First-principles data

- BaSiP2O8 (space group C2/m), Br_O (4-fold site), 1/24 substitution: r²SCAN+rVV10 (remark: doubtful) calculated widest band gap in the vicinity of the Fermi level 1.994 eV
- BaCaZnS3 (space group Cmcm), neutral S interstitial, 36-atom cell: r²SCAN+D3(BJ)-ATM calculated widest band gap in the vicinity of the Fermi level 1.857 eV, calculated energy of the lowest unoccupied state relative to the highest occupied state 1.857 eV
- Hf2N2Se (space group P63/mmc), P_N, 1/16 substitution: HSE06 hybrid DFT calculated widest band gap in the vicinity of the Fermi level 0.967 eV, calculated energy of the lowest unoccupied state relative to the highest occupied state 0.967 eV
- In2BaTe4 (space group P4/nbm), neutral Va_In (site 1 of 2), 28-site supercell: HSE06 hybrid DFT calculated widest band gap in the vicinity of the Fermi level 0.570 eV, M_tot per cell 1 Bohr magnetons, largest local spin magnetic moment μ_spin 0.211 Bohr magnetons
- Sb2AsS2 (space group C2/m), Zn_S (3-fold site), doped with 12.5% zinc: evGW0@r²SCAN calculated widest band gap in the vicinity of the Fermi level 0.845 eV, calculated energy of the lowest unoccupied state relative to the highest occupied state 0.845 eV
- GeGa4Se7 (space group Pc), neutral Ga vacancy (site 1 of 4), 48-atom cell: HISS calculated widest band gap in the vicinity of the Fermi level 1.623 eV, M_tot per cell 1 Bohr magnetons, largest local spin magnetic moment μ_spin 0.422 Bohr magnetons
- α-vanadia (space group Pmmn): HSE06 hybrid DFT calculated widest band gap in the vicinity of the Fermi level 3.380 eV, calculated energy of the lowest unoccupied state relative to the highest occupied state 3.380 eV [experimental value: band gap = 2.1 eV]
- hexagonal GeSb4Te7 (space group P-3m1), Lu substituting for Sb (site 1 of 2), 1 in 12: HSE06 hybrid DFT calculated widest band gap in the vicinity of the Fermi level 0.750 eV, calculated energy of the lowest unoccupied state relative to the highest occupied state 0.750 eV [experimental value: GeSb4Te7 (amorphous): optical gap = 0.5 eV (film, optical transmission)]
- delafossite copper indium oxide, Be_In, 1/7 substitution: HSE06 hybrid DFT calculated widest band gap in the vicinity of the Fermi level 1.119 eV, calculated energy of the lowest unoccupied state relative to the highest occupied state 0.000 eV, M_tot per cell 1 Bohr magnetons, largest local spin magnetic moment μ_spin 0.283 Bohr magnetons
- NbRbS3 (space group Cm), Bi_S (site 3 of 4), 1/18 substitution: HSE06 hybrid DFT (remark: doubtful) calculated widest band gap in the vicinity of the Fermi level 0.982 eV
- AlGa2PSb2 (space group P1), As_P (next to 3 Al and 1 Ga), 1/6 substitution: HSE06 hybrid DFT calculated widest band gap in the vicinity of the Fermi level 0.905 eV, calculated energy of the lowest unoccupied state relative to the highest occupied state 0.905 eV
- SrO2 (space group Cmcm), Sc substituting for Sr, 1 in 16: rev-vdW-DF2 calculated widest band gap in the vicinity of the Fermi level 2.023 eV, calculated energy of the lowest unoccupied state relative to the highest occupied state 0.539 eV
- ordered InTe0.5S0.5 (space group Pmn21): HSE06 hybrid DFT calculated widest band gap in the vicinity of the Fermi level 1.163 eV, calculated energy of the lowest unoccupied state relative to the highest occupied state 1.163 eV
- CdI2-type tin(IV) selenide: DFT-LDA calculated widest band gap in the vicinity of the Fermi level 0.486 eV, calculated energy of the lowest unoccupied state relative to the highest occupied state 0.486 eV [experimental value: band gap = 1.0 eV (1T layered hexagonal (trigonal), optical absorption)]
- CdPbSe2 (space group R3m), P_Se (3-fold site), 1/14 substitution: DD-RSH-CAM (remark: doubtful) calculated widest band gap in the vicinity of the Fermi level 0.656 eV, calculated energy of the lowest unoccupied state relative to the highest occupied state 0.656 eV
- CdP2 (space group Pna21): optB86b-vdW+U calculated widest band gap in the vicinity of the Fermi level 1.395 eV, calculated energy of the lowest unoccupied state relative to the highest occupied state 1.395 eV [experimental value: CdP2 (P43212): band gap = 2.02 eV (single crystal, 293 K)]
- Cs2CaCd2O4 (space group C2/m), S substituting for O (6-fold site), 1 in 12: HSE06 hybrid DFT calculated widest band gap in the vicinity of the Fermi level 2.623 eV, calculated energy of the lowest unoccupied state relative to the highest occupied state 2.623 eV
- Cd2GeAs4 (space group Pnma), Pd_Cd, 1/8 substitution: HSE06 hybrid DFT (remark: doubtful) calculated widest band gap in the vicinity of the Fermi level 0.353 eV, calculated energy of the lowest unoccupied state relative to the highest occupied state 0.353 eV
- HgZnS2 (space group R3m): GW (G₀W₀@r²SCAN) calculated widest band gap in the vicinity of the Fermi level 0.970 eV, calculated energy of the lowest unoccupied state relative to the highest occupied state 0.970 eV
- MoWSTe3 (space group Cm), Cr_W, 1/4 substitution: rVV10 (remark: doubtful: it relaxed to a cell whose proportions differ from the given one's by over 8%) calculated widest band gap in the vicinity of the Fermi level 0.307 eV, calculated energy of the lowest unoccupied state relative to the highest occupied state 0.307 eV
- Na3AlF6 (trisodium hexafluoroaluminate) (space group P21/c), Si_Al, 1/4 substitution: r2SCAN meta-GGA calculated widest band gap in the vicinity of the Fermi level 7.478 eV, calculated energy of the lowest unoccupied state relative to the highest occupied state 0.000 eV
- PtBi2NiO6 (space group R3), neutral Va_O (3-fold site), 30-site supercell: DD-r²SCANH calculated widest band gap in the vicinity of the Fermi level 1.711 eV, calculated energy of the lowest unoccupied state relative to the highest occupied state 1.711 eV, M_tot per cell 6 Bohr magnetons, largest local spin magnetic moment μ_spin 1.698 Bohr magnetons
- HgZn2SSe2 (space group Pm), neutral Zn vacancy (site 1 of 4), 24-atom cell: HSE06 hybrid DFT calculated widest band gap in the vicinity of the Fermi level 1.452 eV, calculated energy of the lowest unoccupied state relative to the highest occupied state 0.000 eV
- ordered Zr0.25Ti0.75Se2, neutral Va_Se (next to 2 Ti and 1 Zr) in a sheet, 36-site supercell: HISS (remark: doubtful: a hybrid seldom loses a moment, so this one has probably kept a false state from its start) calculated widest band gap in the vicinity of the Fermi level 1.206 eV, calculated energy of the lowest unoccupied state relative to the highest occupied state 1.206 eV, M_tot per cell 0.000 Bohr magnetons, largest local spin magnetic moment μ_spin 0.815 Bohr magnetons
- Au2MgF8 (space group P21/c): GGA-PBEsol calculated widest band gap in the vicinity of the Fermi level 2.125 eV, calculated energy of the lowest unoccupied state relative to the highest occupied state 2.125 eV
- In7P4Sb3 (space group P1): HSE06 hybrid DFT calculated widest band gap in the vicinity of the Fermi level 0.401 eV, calculated energy of the lowest unoccupied state relative to the highest occupied state 0.401 eV
- gamma-germanium(IV) nitride, Be_Ge (6-fold site), 1/12 substitution: r2SCAN meta-GGA calculated widest band gap in the vicinity of the Fermi level 2.385 eV, calculated energy of the lowest unoccupied state relative to the highest occupied state 2.385 eV
- open-framework silicon (Si24): DFT-LDA calculated widest band gap in the vicinity of the Fermi level 0.428 eV, calculated energy of the lowest unoccupied state relative to the highest occupied state 0.428 eV [experimental value: band gap = 1.29 eV (powder, optical absorption edge)]
- Sn2Ge3S2Se3 (space group Cm), neutral Va_Sn (next to 2 S and 4 Se), 50-site supercell: HSE06 hybrid DFT calculated widest band gap in the vicinity of the Fermi level 0.329 eV, calculated energy of the lowest unoccupied state relative to the highest occupied state 0.000 eV
- Gd2Nb2PO7 (space group P1), close pair: GGA-PBEsol calculated widest band gap in the vicinity of the Fermi level 0.923 eV, calculated energy of the lowest unoccupied state relative to the highest occupied state 0.923 eV
- ZnN6 (space group C2): HSE06 hybrid DFT calculated widest band gap in the vicinity of the Fermi level 5.258 eV, calculated energy of the lowest unoccupied state relative to the highest occupied state 5.258 eV
- defect chalcopyrite zinc gallium selenide, Cu_Zn, 1/5 substitution: r2SCAN meta-GGA calculated widest band gap in the vicinity of the Fermi level 1.863 eV, calculated energy of the lowest unoccupied state relative to the highest occupied state 0.000 eV [experimental value: undoped ZnGa2Se4 (I-4): band gap = 2.47 eV (powder, 295 K, diffuse reflectance)]